Simulation summary

DD-r2SCANH gives HT-lithium cobaltate a calculated band gap of 4.42 eV.
DFT-r2SCAN gives CaCN2 (space group I4/mcm) a volume per atom of 12.1 Å^3/atom. In the lab, CaCN2 (R-3m) shows a volume of 14.54 Å³/atom (diffraction).
DFT-r2SCAN gives Ba2As (space group P-3m1) a volume per atom of 54.1 Å^3/atom. When Ba2As (I4/mmm) is measured, the volume is 38.07 Å³/atom (diffraction).
DFT-HSE06 gives rhombohedral yttrium oxychloride a calculated band gap of 5.82 eV.
DFT-PBEsol predicts that K2NbSbO6 (space group Fm-3m) has an electronic part of the relative permittivity (εel) of 4.91, a wavenumber of the lowest optical phonon at the Γ point of 139 cm-1, a maximum phonon frequency ω_max at Γ (with NAC) of 845 cm-1 and a mean polar phonon frequency of 262 cm-1.
DFT-r2SCAN predicts that ThNaTeF3 (space group P3m1) has a volume per atom of 18.8 Å^3/atom.
DFT-r2SCAN predicts that Li2ZnGe3 (space group P3m1) has a solar absorptance of a flat surface of 53 %, a negative of the ratio of the real to the imaginary part of the permittivity at 555 nm of 0.00, a reflectivity at 555 nm of 53 %, a light transmittance τv of a layer of thickness 10 nm under daylight illumination of 15 %, a polarization-dependent reflectance difference (555 nm) of 17 points and an ωp,mid/ωp,max (principal values) of 1.
DFT-r2SCAN gives BaI2·2H2O (space group C2/c) a total magnetic moment per atom of 0.00 μ_B/atom.
r2SCAN, of the electrons alone, at long wavelengths gives nickel ditelluride (space group C2/c) a birefringence of 1.053 and a refractive index of 4.702.
DFT-r2SCAN predicts that α-cesium perrhenate (space group I41/amd) has a mass density of 4.94 g/cm³, an energy above the lowest-energy combination of other phases of 10 meV/atom and a cohesive energy per atom of 5.31 eV/atom. Experiment gives CsReO4 (orthorhombic H0_4, Pnma) a density of 4.99 g/cm³.
r2SCAN+rVV10 predicts that Ir3Te5Se (space group P31m) has a volume per atom of 23.6 Å^3/atom.
DFT-PBE predicts that IrMg3 (space group P63/mmc) has a heat of formation of -0.31 eV/atom.